Computed values

* CaZn2Ga2P4 (R-3m): r2SCAN meta-GGA mean atomic volume 20.1 A^3/atom
* MgCd2ZnAs4 (P21): r2SCAN meta-GGA mean atomic volume 22.4 A^3/atom
* TiZr2Sc5N8 (I4/mmm, no. 139): r2SCAN meta-GGA mean atomic volume 11.3 A^3/atom
* Pb3Tl2O4 (C2/c, no. 15): r2SCAN meta-GGA mean atomic volume 25.4 A^3/atom
* Mo2W2TlNa2O12 (P42/nnm, no. 134): DFT (PBEsol) mean atomic volume 12.2 A^3/atom
* Ta4C3SCl (R3m, no. 160): r2SCAN meta-GGA mean atomic volume 13.9 A^3/atom
* V2WO6 (P42/mnm): r2SCAN meta-GGA mean atomic volume 10.5 A^3/atom [measured: volume 10.54 Å³/atom (diffraction)]
* RaSiI (I-4): r2SCAN meta-GGA mean atomic volume 45.5 A^3/atom
* NaSbSe2 (Fd-3m, no. 227): r2SCAN meta-GGA mean atomic volume 25.7 A^3/atom
* scandium monoselenide (P-6m2, no. 187): r2SCAN meta-GGA mean atomic volume 20.7 A^3/atom [measured: ScSe (Fm-3m): volume 20.09 Å³/atom (diffraction)]
* CuGe2N3 (Cmc21, no. 36): r2SCANh mean atomic volume 11.2 A^3/atom
* ThCaSe2 (R-3m, no. 166): r2SCAN meta-GGA mean atomic volume 25.8 A^3/atom
* TiScH4 (R-3m, no. 166): rev-vdW-DF2 mean atomic volume 8.0 A^3/atom
* Al5GaSc2 (Pmmm, no. 47): r2SCAN meta-GGA mean atomic volume 16.9 A^3/atom
* W10Pr5Si10C3 (Cmmm, no. 65): r2SCAN meta-GGA mean atomic volume 17.2 A^3/atom
* calcium peroxide (C2/c, no. 15): r2SCAN meta-GGA mean atomic volume 12.3 A^3/atom
* Nb4Ga4Sr7BaO24 (P-43m, no. 215): PBE0 mean atomic volume 12.3 A^3/atom
* WInGdO6 (Pna21, no. 33): r2SCAN meta-GGA mean atomic volume 12.7 A^3/atom
* Mg3LiB8C8 (P2, no. 3): r2SCAN meta-GGA mean atomic volume 9.4 A^3/atom
* Zr2BS (P63/mmc, no. 194): DFT (PBEsol) mean atomic volume 16.0 A^3/atom
* Ba2TlO4 (I4/mmm, no. 139): r2SCAN meta-GGA mean atomic volume 17.8 A^3/atom
* SrLaO4 (Cm, no. 8): r2SCAN meta-GGA mean atomic volume 16.6 A^3/atom
* Pd3LaO4 (Pm-3n, no. 223): r2SCAN meta-GGA mean atomic volume 12.9 A^3/atom
* LiBi2 (Pnnm): r2SCAN meta-GGA mean atomic volume 29.0 A^3/atom